Compound & Space group & Case & experiment & Functional & Remark & Result \\
\hline
In3GaAl2Sb6 & Pmm2 & - & - & N12 & - & enthalpy of formation -0.04 eV per atom \\
Pb3Sn2SeTe4 & I4mm & - & - & PBEsol & - & enthalpy of formation -0.36 eV per atom \\
CsRbNa4Cu2S4 & Cmmm & - & - & PBEsol & - & enthalpy of formation -0.89 eV per atom \\
K3F2Br & Immm & +4.5% uniaxial strain along [100], other dimensions held & - & HSE06 & - & calculated lowest direct bandgap 5.707 eV; energy relative to the unstrained structure 4.201 meV per atom; uniaxial stress (+ tensile, − compressive) 1.101 GPa \\
RbCa2BO3Br2 & R32 & - & - & r2SCAN & - & softest optical mode frequency at q = 0 (negative if unstable) 12.88 cm-1; average high-frequency dielectric constant 2.246; polarization-averaged long-wavelength refractive index 1.499; double refraction (ne − no) -0.009 \\
BAl6Sb3As4 & C2/m & - & - & r2SCAN & - & mean density of states in a window of roughly ±0.4 eV centred on EF 0.336 states/eV per atom \\
TiZrPtSe6 & P312 & - & - & rVV10 & doubtful: the gap is so narrow that the bands may be inverted & harmonic mean of the directional hole effective masses 0.329 m0 \\
Al3AsSb2 & I-4m2 & -3.6% biaxial strain in the (001) plane, other dimensions held & - & optB86b-vdW & - & energy relative to the unstrained structure 31.05 meV per atom; average of the two in-plane principal stresses (tension taken as positive) -5.418 GPa \\
Y3AsS2 & P-3m1 & - & - & r2SCAN & - & c-axis resistivity scaling figure of merit (ρ0λ) 18.73 10⁻¹⁶ Ω m² \\
In2TiF6 & C2/m & - & - & r2SCAN+rVV10 & - & enthalpy of formation -2.91 eV per atom \\
InGaZnO4 & R3m & at 5 GPa & - & r2SCAN+D3(BJ)-ATM & - & cell volume per atom 11.3 Å^3/atom \\
ScAgZnAl & F-43m & - & - & OFR2 & - & enthalpy of formation -0.33 eV per atom \\
Ruddlesden–Popper Sr3Ti2O7 & - & -0.8% biaxial strain in the (001) plane & unstrained Sr3Ti2O7 (I4/mmm): electronic permittivity = 4.7 (powder, infrared reflectivity fit) & AK13 & - & average high-frequency dielectric constant 4.875; polarization-averaged long-wavelength refractive index 2.208; double refraction (ne − no) -0.059 \\
Au5AgGa & P4/mmm & - & - & PBEsol & doubtful & mean density of states in a window of roughly ±0.2 eV centred on EF 0.351 states/eV per atom \\
K2Rb2SSe & P4mm & - & - & PET-OMat-S (machine-learned potential) & - & enthalpy of formation -0.96 eV per atom \\
Ti3WPt2 & P4/mmm & - & - & MACE-MPA-0 (machine-learned potential) & - & bulk elastic modulus 191 GPa \\